[DFT (r2SCAN)] Ga4O7Sr [C2/c], +1.5% uniaxial strain along [010], other dimensions held: theoretical smallest direct gap = 3.114 eV
[PBE0] S4TeZr [P2/m]: theoretical smallest direct gap = 2.240 eV
[SevenNet-0 (machine-learned potential)] Ge3Si2Sn5 [R3m]: elastic constant C44 = 13.41 GPa, Poisson's ratio (Hill average) = 0.373, Vickers hardness (empirical estimate) = 1.940 GPa, longitudinal speed of sound in a polycrystal = 3.564 km/s, transverse speed of sound in a polycrystal = 1.606 km/s, elastic Debye temperature = 175.7 K
[r2SCAN+rVV10] Al3InN3Sb [P3m1]: density = 5.022 g/cm³, mean distance to the nearest neighbour = 2.041 Å, lattice constant a = 3.119 Å, lattice constant c = 14.11 Å, mean distance from the In site to its first shell of neighbours = 2.264 Å
[PBEsol+U+SOC] BaMnO6W [P312], +2% uniaxial strain along [11-20]: magnetic moment = 0.33 μB per atom
[optPBE-vdW] TiTa2W3 [Cmm2]: density of states within about 0.2 eV of the Fermi level = 1.020 states/eV per atom
[hybrid DFT (HSE06)] Al2AsSb [P4/mmm], +2.4% uniaxial strain along [110]: density of states within about 0.2 eV of the Fermi level = 0.383 states/eV per atom, mean Fermi velocity = 7.517 10⁵ m/s, uniaxial stress, positive in tension = 2.991 GPa
[PET-OMat-S (machine-learned potential)] AsNaSe2 [R-3m]: lowest optical phonon at the zone centre (negative if imaginary) = 61.62 cm⁻¹
[MS2] CaIn2Mg [Fm-3m]: theoretical band gap = 0.00 eV
[DFT (r2SCAN)] AuIn2Sc3 [P4/mmm]: volume = 21.5 Å³ per atom
[DFT-LDA] P2PbZn [I-42d], +1% biaxial strain in the (001) plane: lowest optical phonon at the zone centre (negative if imaginary) = 64.90 cm⁻¹
[DFT (r2SCAN)] BaBr3H3O3Sr2 [R3]: density = 4.080 g/cm³, mean distance to the nearest neighbour = 1.793 Å, lattice constant a = 7.376 Å, lattice constant c = 15.63 Å, mean distance from Sr to its 3 nearest neighbours = 2.476 Å, mean distance from Ba to its 3 nearest neighbours = 2.652 Å
[DFT (r2SCAN)] AuPtRuV [Pmmm] (remark: doubtful: the cell and its end members may not have kept one structure): energy of mixing from VRuPt2 and VRuAu2 in the P4/mmm structure = 46.28 meV/atom
[rVV10] C4N6 [Cmce]: volume = 13.5 Å³ per atom; vs experiment: volume = 14.21 Å³/atom (150 K, diffraction)
[r2SCAN-L] Mg6Si2N [Fm-3m]: density of states within about 0.2 eV of the Fermi level = 0.433 states/eV per atom
[SCAN] Ni7Zn [Fm-3m]: density of states within about 0.2 eV of the Fermi level = 0.936 states/eV per atom, spin polarisation near the Fermi level = -64.77 %, largest spin moment on one atom = 0.767 μB
[DFT (r2SCAN)] Rh3PtAl4 [Pmmm], at 6 GPa: lowest optical phonon at the zone centre (negative if imaginary) = 102.6 cm⁻¹
[DFT (PBEsol)] InLiPdTi [F-43m] (remark: doubtful): static dielectric constant = 33.0
[DFT (PBEsol)] Lu2Sn2O7 [C2/m]: hole mass (harmonic mean over directions) = 2.023 m_e, shear modulus (Hill average) = 36.75 GPa, Young's modulus (Hill average) = 99.78 GPa, Poisson's ratio (Hill average) = 0.357, longitudinal speed of sound in a polycrystal = 4.922 km/s
[DFT (r2SCAN)] AgIIn2S3 [Cm] (remark: doubtful): hole mass (harmonic mean over directions) = 1.258 m_e
[HSE06+BSE] β-F2Kr [P42/mnm], at 2 GPa: binding energy of the lowest direct exciton = 3.904 eV
[DFT (r2SCAN)] GeMgO3 [R32]: elastic constant C33 = 390.5 GPa, elastic constant C44 = 110.5 GPa, Poisson's ratio (Hill average) = 0.261, longitudinal speed of sound in a polycrystal = 8.355 km/s, transverse speed of sound in a polycrystal = 4.755 km/s, elastic Debye temperature = 740.3 K; vs experiment: GeMgO3 (ilmenite structure, R-3): longitudinal speed of sound = 7.97 km/s (polycrystal), transverse speed of sound = 4.21 km/s (polycrystal)
[DFT (r2SCAN)] Ba4BiP3O10 [P1]: lowest optical phonon at the zone centre (negative if imaginary) = 41.11 cm⁻¹, long-wavelength refractive index (mean over directions) = 1.939
[r2SCAN+D3(BJ)] Ga2Se3TeTl2 [R3m], +1.6% biaxial strain in the (0001) plane: lattice constant a = 4.085 Å, lattice constant c = 49.22 Å, density = 6.393 g/cm³, mean distance to the nearest neighbour = 2.617 Å, shortest distance from Tl to its first shell of neighbours = 2.706 Å, longest distance from Tl to its first shell of neighbours = 2.837 Å
[PET-OMat-S (machine-learned potential)] AlAsPTl [Cc]: formation energy = -0.19 eV per atom
[DFT (PBEsol)] MoSi3W2Zr3 [Amm2] (remark: doubtful): electron-phonon coupling constant λ = 0.882, electrons' mean free path at 300 K = 1.417 nm
[PET-MAD-S 1.6 (machine-learned potential)] tetragonal CsN3 [I4/mcm]: volume = 21.7 Å³ per atom
[GAM] Rb4SSe [P4/mmm], -0.5% biaxial strain in the (001) plane: static dielectric constant = 6.3
[PET-OMat-S (machine-learned potential)] Sr2CuZn [R3m]: shear modulus (Hill average) = 11.12 GPa, Young's modulus (Hill average) = 27.98 GPa, elastic constant C11 = 40.85 GPa, elastic constant C12 = 17.43 GPa, elastic constant C13 = 10.29 GPa, elastic constant C33 = 24.10 GPa
[hybrid DFT (HSE06)] HfN4Ti3 [Pmm2]: density of states within about 0.2 eV of the Fermi level = 0.232 states/eV per atom
[DFT (r2SCAN)] rhombohedral KNbO3 [R3m], -1% biaxial strain in the (0001) plane (remark: without LO-TO splitting): highest zone-center phonon = 600 cm⁻¹; vs experiment: unstrained KNbO3 (R3m): highest zone-centre phonon = 600 cm⁻¹ (A1(TO) frequency)
[PET-OMat-S (machine-learned potential)] ScZrRuCo [P4mm], +1.2% biaxial strain in the (100) plane: lowest optical phonon at the zone centre (negative if imaginary) = 116.8 cm⁻¹